## InGaNSb (space group Pmm2, orthorhombic)
DFT (PBE) results
DOS near EF (about ±0.2 eV): 0.307 states/eV per atom
mean magnitude of the group velocity on the Fermi surface: 7.105 10⁵ m/s

## Ti7CrN8 (space group P-3m1)
SevenNet-l3i5 (machine-learned potential) results
volume: 9.6 Å^3/atom

## Ba2ZrTiO6 (space group P4/mmm, tetragonal), (001) plane strained biaxially by +3%, remaining dimensions unchanged
DFT (PBE) results
remark: doubtful
conduction-band effective mass: 0.73 mₑ

## Mn6AuZnN2 (space group P4/mmm, tetragonal)
SevenNet-0 (machine-learned potential) results
formation energy per atom: -0.23 eV per atom

## ScTaO4 (space group Pnc2), +0.8% uniaxial strain along [001]
r2SCAN meta-GGA results
volume: 11.7 Å^3/atom

## WTe2, two-dimensional crystal, isotropic in-plane strain of +0.75%
HSE06@PBE results
remark: doubtful: the step to a band edge, which was taken from another method's bands, may not hold here
EA: 3.34 eV

## HfO2 (space group P42/nmc), +1.5% biaxial strain in the (001) plane
rev-vdW-DF2 results
strain energy: 9.144 meV/atom
mean in-plane stress σ∥ (positive = tensile): 8.787 GPa

## ordered CdS0.8Se0.2 (space group Immm, orthorhombic)
DFT (PBE) results
volume: 21.4 Å^3/atom

## PbSi4C7 (space group P-6, hexagonal)
HSE06@PBE results
computed Eg^dir: 0.745 eV

## fluorite-type SnO2
DFT (PBEsol) results
lowest optical phonon frequency at Γ (imaginary shown as negative): 311.4 cm-1

## MgTa2O6 (space group Cmmm, orthorhombic)
HSE06@PBE results
computed Eg^dir: 4.472 eV
expt.: MgTa2O6 (P42/mnm): optical gap = 4.28 eV (at an unstated temperature, from the absorption edge in transmission, on a single crystal)

## Sn4S3Se4Te (space group P3m1, trigonal)
DFT-LDA results
DOS near EF (about ±0.4 eV): 0.164 states/eV per atom

## TiNbN2 (space group C2/m), -1.5% uniaxial strain along [010]
rSCAN results
volume: 10.2 Å^3/atom

## LaCoO3 (space group Imma, orthorhombic)
DFT (PBE) results
computed VBM–CBM gap: 0.00 eV
expt.: LaCoO3 (R-3c): band gap = 0.3 eV

## Sn (space group P6_3/mmc, hexagonal)
PET-OMAD-S (machine-learned potential) results
bulk modulus B0: 41 GPa
expt.: Sn (tetragonal, I41/amd): bulk modulus = 58 GPa (298 K)

## AgGa2 (space group P4/mmm)
WC results
DOS near EF (about ±0.2 eV): 0.346 states/eV per atom
mean magnitude of the group velocity on the Fermi surface: 9.647 10⁵ m/s

## ordered NbS1.5Se0.5 (space group P3m1, trigonal)
r²SCAN+D3(BJ) results
volume: 20.2 Å^3/atom

## ZrOS (space group P3m1, trigonal)
rev-vdW-DF2 results
remark: without LO-TO splitting
ω_max(Γ): 412 cm-1

## In2O3 (space group P3_121, trigonal), +1% isotropic strain within the (11-20) plane
DFT (PBEsol) results
computed Eg^dir: 0.371 eV
expt.: unstrained In2O3 (cubic, Ia-3): band gap = 2.8 eV

## FePt2Co (space group Pmmm, orthorhombic)
DFT (PBE) results
remark: doubtful: it includes the strain energy of another functional's geometry
formation energy per atom: -0.15 eV per atom

## ordered Ge0.25Si0.75 (space group P2_1/m, monoclinic), at p = 1.5 GPa
DFT (PBE) results
computed VBM–CBM gap: 0.27 eV

## In2Al2PAs3 (space group R3m), -2.4% biaxial strain in the (11-20) plane
r2SCAN meta-GGA results
computed VBM–CBM gap: 0.00 eV

## LaAu2Si2 (space group I4/mmm, tetragonal), lattice parameters set to LaMn2Si2 values
DFT (PBE) results
avg. NN distance rNN: 2.533 Å
average distance from the Au site to its 4 nearest neighbors: 2.511 Å

## Sr2ZrRuO6 (space group I4/m, tetragonal), uniaxial strain ∥ [001]: +2.4%
optB88-vdW results
net spin moment: 0.20 μ_B/atom